[AM05] MoCu2 (#15): near-Fermi-level density of states (DOS, window half-width ≈ 0.2 eV) = 0.677 states/eV per atom
[PBEsol] Sr2La2O2S3 (C2/m) (remark: doubtful): electron effective mass = 0.95 m_0
[r²SCAN+D3(BJ)-ATM] ZrMo2O8 (Pmn21): softest optical mode frequency at q = 0 (negative if unstable) = 26.66 cm-1, mean electronic dielectric constant ε_∞ = 3.474, n_avg (long-wavelength limit, mean over directions) = 1.864
[LDA] Mo2Ga (#139): near-Fermi-level density of states (DOS, window half-width ≈ 0.2 eV) = 0.827 states/eV per atom, average band velocity magnitude at E_F = 3.371 10⁵ m/s
[PET-OMat-S (machine-learned potential)] MgCdSnS3 (#156), (11-20) biaxial strain, ε = +1%: softest optical mode frequency at q = 0 (negative if unstable) = 54.02 cm-1
[SevenNet-0 (machine-learned potential)] ordered Ga0.5Al0.5N (#8): volume = 11 A^3/atom
[MACE-MPA-0 (machine-learned potential)] YZrN2 (P4/mmm): softest optical mode frequency at q = 0 (negative if unstable) = 178.2 cm-1
[LDA] orthorhombic OsB2, 1.5 GPa: volume = 9 A^3/atom [experiment: OsB2 (Pmmn) at ambient pressure: volume 9.18 Å³/atom (diffraction)]
[optB88-vdW] ordered SnS0.5Se0.5Te (#156): theoretical band gap E_g = 0.0 eV
[r2SCAN] TaAlRu3 (#63): cell length a = 4.305 Å, lattice parameter b = 15.59 Å, lattice parameter c = 4.302 Å, density = 11.76 g/cc, average nearest-neighbor distance = 2.607 Å
[r2SCAN] CdCN2 (#122), (100) biaxial strain, ε = -0.75%: theoretical band gap E_g = 2.8 eV
[PBEsol] B4PAsSb2 (#25), 4 GPa (remark: without LO-TO splitting): maximum zone-center phonon frequency (no LO-TO splitting) = 720 cm-1
[AM05] CoPt2Al4 (#166), (0001)-plane biaxial strain: +2.4%, cell clamped out of plane: near-Fermi-level density of states (DOS, window half-width ≈ 0.2 eV) = 0.210 states/eV per atom, strain energy = 19.90 meV per atom, mean in-plane stress (negative in compression) = 8.752 GPa
[r²SCAN+rVV10] Al2B4As5P (Cm): heat of formation = -0.1 eV atom⁻¹
[LDA] SrMoO4 (#63): volume = 15 A^3/atom [experiment: SrMoO4 (I41/a): volume 14.59 Å³/atom (diffraction)]
[PET-MAD-S 1.6 (machine-learned potential)] Zr2Ir (#140): heat of formation = -0.7 eV atom⁻¹
[HSE06] Cd3Zn3Te5Se (#8): theoretical band gap E_g = 1.3 eV
[r²SCAN+D3(BJ)] Hf2PtSe3Te3 (#8), under uniaxial strain of -1% in the [010] direction: volume = 27 A^3/atom
[HSE06] La2Au3Ga (Pmm2): K_0 = 77 GPa
[PBEsol] Sc3GaAlN5 (R3m), -3% uniaxial strain along [0001]: strain energy = 9.307 meV per atom, longitudinal stress in uniaxial tension (+) or compression (−) = -7.528 GPa
[r²SCANh+SOC] ordered In0.4Al0.6N (#160): theoretical band gap E_g = 2.0 eV
[HSE06] NaSr2LaS4 (#10): theoretical band gap E_g = 2.6 eV
[PBEsol] InB3Sb2As2 (#160): theoretical band gap E_g = 0.0 eV
[AM05] SrCuGe (#109): near-Fermi-level density of states (DOS, window half-width ≈ 0.2 eV) = 0.473 states/eV per atom